First-principles data

1. zircon-type LuVO4: PET-OMat-S (machine-learned potential) average volume per atom 13.1 Å³ per atom [measured: volume 12.80 Å³/atom (298 K, diffraction)]
2. IrCo2Al (#71): DFT (PBEsol) average volume per atom 12.1 Å³ per atom
3. SrCu2Ga (#166): PET-OMat-S (machine-learned potential) average volume per atom 21.2 Å³ per atom [measured: volume 20.96 Å³/atom (diffraction)]
4. NbSnS4 (P2/m): PBE+D3(BJ) average volume per atom 21.0 Å³ per atom
5. Hg2AsI (#160): DFT (PBEsol) average volume per atom 33.4 Å³ per atom
6. ordered PdGe0.5Si0.5 (#31): SevenNet-l3i5 (machine-learned potential) average volume per atom 15.9 Å³ per atom
7. Cu3Zn2Pd (P-3m1): DFT (PBEsol) average volume per atom 12.6 Å³ per atom
8. Sr6Ca3La5 (#6): WC average volume per atom 41.4 Å³ per atom
9. ordered Ge0.5Si0.5O2 (#113): DFT (PBEsol) average volume per atom 8.6 Å³ per atom
10. ScInAl6N8 (#8): PET-MAD-S 1.6 (machine-learned potential) average volume per atom 11.5 Å³ per atom
11. BaSrTi2O6 (#107): PW91 average volume per atom 12.8 Å³ per atom
12. ScInGa2N4 (#6): DFT (PBEsol) average volume per atom 13.0 Å³ per atom
13. ordered Rb0.5K0.5Cl (#123): PET-OMat-S (machine-learned potential) average volume per atom 35.3 Å³ per atom
14. WTiO4 (#51): WC average volume per atom 11.3 Å³ per atom
15. CdZn5S4TeSe (#8): DFT (PBEsol) average volume per atom 21.9 Å³ per atom
16. ordered BeTe0.75Se0.25 (#215): GFN1-xTB (tight binding) average volume per atom 20.4 Å³ per atom
17. CuTe2Cl (#14): PET-OMat-S+D3(BJ) (machine-learned potential) average volume per atom 25.4 Å³ per atom [measured: volume 27.39 Å³/atom (diffraction)]
18. ZrSnS2Se2 (#6): DFT (LDA) average volume per atom 23.3 Å³ per atom
19. ilmenite-type CaSnO3: DFT (PBE) average volume per atom 13.8 Å³ per atom [measured: volume 13.29 Å³/atom (diffraction)]
20. quartz-type GeO2: DFT (PBE) average volume per atom 14.4 Å³ per atom [measured: volume 13.54 Å³/atom (298 K, diffraction)]
21. B4 ZnO: DFT (PBEsol) average volume per atom 11.8 Å³ per atom [measured: volume 11.80 Å³/atom (diffraction)]
22. Ca6N2BiSb (#225): DFT (r2SCAN) average volume per atom 23.2 Å³ per atom
23. CuPt-ordered In0.5Al0.5P: DFT (PBEsol) average volume per atom 22.8 Å³ per atom
24. PtGe2 (#58): SevenNet-0 (machine-learned potential) average volume per atom 18.4 Å³ per atom [measured: volume 17.39 Å³/atom (diffraction)]
25. InAlO3 (Cm): MACE-MPA-0 (machine-learned potential) average volume per atom 11.8 Å³ per atom
26. HfVB2 (#31): DFT (PBEsol) average volume per atom 10.8 Å³ per atom
27. SrZn2AsSb (P3m1): DFT (PBEsol) average volume per atom 24.2 Å³ per atom
28. HfSSe (#160): PBE+D3(BJ) average volume per atom 22.7 Å³ per atom
29. GeSi2O6 (#21): rigid-ion Morse (force field) average volume per atom 14.9 Å³ per atom
30. rock-salt ZrC (#225): DFT (PBE) average volume per atom 13.1 Å³ per atom [measured: volume 12.98 Å³/atom (298 K, diffraction)]
31. ordered W0.5Mo0.5 (#65): PET-OMAD-S (machine-learned potential) average volume per atom 15.5 Å³ per atom
32. rock-salt TiN (Fm-3m): revPBE average volume per atom 9.8 Å³ per atom [measured: volume 9.51 Å³/atom (diffraction)]